CdIn2S4 (Fd-3m), on the r2SCAN structure
functional: LC-ωPBE
computed direct gap Eg^dir: 7.27 eV
observed: smallest direct gap = 2.62 eV (spinel, 300 K, allowed transition, optical)

BaHgSe2 (Pmc21)
functional: hybrid DFT (HSE06)
heat of formation: -1.34 eV per atom

Heusler Rh₂MnSn
functional: LAK
net magnetization: 1.27 μB/atom
observed: saturation moment per atom = 0.775 μB (L2_1)

orthorhombic GdScO₃
functional: PBE0
mean atomic volume: 12.5 Å^3/atom
observed: volume = 12.47 Å³/atom (diffraction)

Ca₄Al₆WO₁₆ (I4̄3m)
functional: PBE+D3
remark: D3 may have made this false
mean atomic volume: 15.3 Å^3/atom
observed: volume = 14.85 Å³/atom (diffraction)

chalcocyanite (CuSO₄)
functional: revPBE+D3
remark: of the electrons alone, at long wavelengths
refractive index n: 2.66
birefringence Δn: 0.292
observed: refractive index = 1.733 (at 589 nm, 298 K)

KZn₄(BO₃)₃ (P2/c)
functional: r2SCAN0
computed direct gap Eg^dir: 5.86 eV

NbRh₃ (Pm3̄m)
functional: rVV10
mean atomic volume: 15.1 Å^3/atom
observed: volume = 14.34 Å³/atom (diffraction)

xenotime HoPO₄
functional: hybrid DFT (HSE06)
heat of formation: -3.20 eV per atom
observed: formation enthalpy = -1972 kJ/mol (powder, 298.15 K, oxide-melt solution calorimetry)

Ni₂SiO₄ (Fd3̄m)
functional: revPBE+D3
remark: D3 may have made this false; in its own antiferromagnetic order
net magnetization: 0.00 μB/atom

2H-WSe2 (P63/mmc), on the r2SCAN+rVV10 structure
functional: B3LYP
remark: it relaxed far from the starting structure
computed band gap Eg: 1.95 eV
observed: band gap = 1.2 eV (n-type)

SiS2-type BeBr₂
functional: DFT (PBE)
computed direct gap Eg^dir: 5.26 eV

Pb₂O₃ (P2₁/c)
functional: hybrid DFT (HSE06)
unit cell dimension a: 7.603 Å
cell length b: 5.641 Å
lattice constant c: 7.865 Å
lattice angle β: 112.90 °

monoclinic MgWO₄
functional: r2SCANh
unit cell dimension a: 4.676 Å
cell length b: 5.670 Å
lattice constant c: 4.910 Å
lattice angle β: 90.54 °
observed: a = 4.689, b = 5.675, c = 4.928 Å (wolframite, powder x-ray diffraction, on the paper's own axes)

NbCo₃ (P6₃mc)
functional: vdW-DF-cx
mean atomic volume: 11.9 Å^3/atom

LiYF₄ (I4₁/a)
functional: DFT (r2SCAN)
isotropic shear modulus: 34.3 GPa
E (polycrystalline average): 91.3 GPa
Poisson's ratio of a randomly oriented polycrystal: 0.332
C11: 131 GPa
C12: 60.5 GPa
C13: 66.9 GPa
observed: shear modulus = 32 GPa, Young's modulus = 76 GPa (laser rod material), Poisson's ratio = 0.33 (laser rod material), C11 = 121 GPa (ultrasonic), C12 = 60.9 GPa (tetragonal, single crystal, 298 K), C13 = 52.6 GPa (single crystal)

La₄Cu₆MnS₁₀ (P1̄), structure from r2SCAN relaxation
functional: LC-ωPBE
computed band gap Eg: 7.19 eV

L12 ScRh₃
functional: DFT (PBEsol)
mean atomic volume: 14.5 Å^3/atom
observed: volume = 14.81 Å³/atom (diffraction)

K₂B₄O₇ (P1̄)
functional: hybrid DFT (HSE06)
unit cell dimension a: 6.509 Å
cell length b: 9.702 Å
lattice constant c: 10.440 Å
α: 89.14 °
lattice angle β: 77.38 °
unit cell angle ∠(a, b): 78.95 °

wurtzite-derived ZnSiN₂, structure from r2SCAN relaxation
functional: G0W0 from r2SCAN
computed band gap Eg: 5.25 eV

rock-salt LaS
functional: DFT (PBE)
heat of formation: -2.17 eV per atom
observed: formation enthalpy = -456 kJ/mol (298 K)

AgVO₂(IO₃)₂ (Pccn)
functional: DFT (r2SCAN)
unit cell dimension a: 10.695 Å
cell length b: 17.814 Å
lattice constant c: 14.133 Å

IrSe2 (Pnma)
functional: optB86b-vdW
mean atomic volume: 19.9 Å^3/atom
observed: volume = 19.35 Å³/atom (diffraction)

h-LuMnO₃ (P6₃cm)
functional: DFT (PBEsol)
net magnetization: 0.27 μB/atom

Ruddlesden-Popper Sr₂TiO₄ (I4/mmm)
functional: revPBE+D3
electronic part of the relative permittivity (εel): 4.95
observed: electronic permittivity = 4.5 (powder, infrared reflectivity fit)

NaNO2 (Imm2)
functional: r2SCAN+rVV10
mean atomic volume: 12.6 Å^3/atom
observed: volume = 13.92 Å³/atom (diffraction)

Mg2Si (Fm-3m), on the r2SCAN structure
functional: TASK
computed direct gap Eg^dir: 2.89 eV
observed: smallest direct gap = 2.17 eV

CoB (Pnma)
functional: revPBE
heat of formation: -0.37 eV per atom

B2 HfCo
functional: DFT (r2SCAN)
unit cell dimension a: 3.169 Å
observed: a = 3.164 Å (diffraction)

cubic perovskite CsCaCl₃, after r2SCAN+rVV10 structural relaxation
functional: QSGW
computed band gap Eg: 9.77 eV

LiZnN (F4̄3m)
functional: r2SCAN0
mean atomic volume: 9.4 Å^3/atom
observed: volume = 9.67 Å³/atom (diffraction)

NaV₂O₄ (C2/c)
functional: HSEsol
unit cell dimension a: 11.733 Å
cell length b: 5.742 Å
lattice constant c: 4.999 Å
lattice angle β: 107.31 °